## Ti2CrRuN4 in P-6m2
SevenNet-l3i5 (machine-learned potential) results
V/N: 10 Å³ per atom

## TiRu4In in F-43m
r2SCAN+rVV10 results
V/N: 15 Å³ per atom

## orthorhombic GaY3O6 in Cmc2_1, +1.6% strain applied along the [100] axis
PET-MAD-S 1.6+D3(BJ) (machine-learned potential) results
V/N: 13 Å³ per atom

## tetragonal Ni2PdSi2 in I4/mmm
GGA-PBEsol results
V/N: 13 Å³ per atom

## tetragonal Zr3SnPb2O9 in P4/mmm
GGA-PBEsol results
V/N: 14 Å³ per atom

## trigonal Hf2MoSe3Te3 in P3m1
rev-vdW-DF2 results
V/N: 26 Å³ per atom

## tetragonal Ga5RhU in P4/mmm, +0.8% strain applied along the [100] axis
GGA-PBEsol results
V/N: 17 Å³ per atom

## EuNi5 in P6/mmm
PET-OMat-S (machine-learned potential) results
V/N: 14 Å³ per atom
lab value: volume = 13.71 Å³/atom (diffraction)

## Pb5SnS5Te in P3m1, -1% biaxial strain in the (0001) plane
rev-vdW-DF2 results
V/N: 28 Å³ per atom

## monoclinic Bi6Pt4Sr in C2/c
r2SCAN meta-GGA results
V/N: 27 Å³ per atom

## Rb2TeI6 in Fm-3m
DFT-LDA results
V/N: 40 Å³ per atom

## monoclinic BiBaO3 in C2/m, -3% strain applied along the [001] axis
PET-OMat-S (machine-learned potential) results
V/N: 17 Å³ per atom
lab value: unstrained BiBaO3 (C2/m): volume = 16.51 Å³/atom (diffraction)

## MoRu8 in I4/mmm
HSE06 hybrid DFT results
V/N: 13 Å³ per atom

## monoclinic Zn2Cd4S3Te3 in Cm
HSE06 hybrid DFT results
V/N: 28 Å³ per atom

## monoclinic Cu6RbCsSe4 in Cm
r2SCAN meta-GGA results
V/N: 21 Å³ per atom

## PtCu3 in Pmm2, -1% uniaxial strain along [010]
r2SCAN meta-GGA results
V/N: 13 Å³ per atom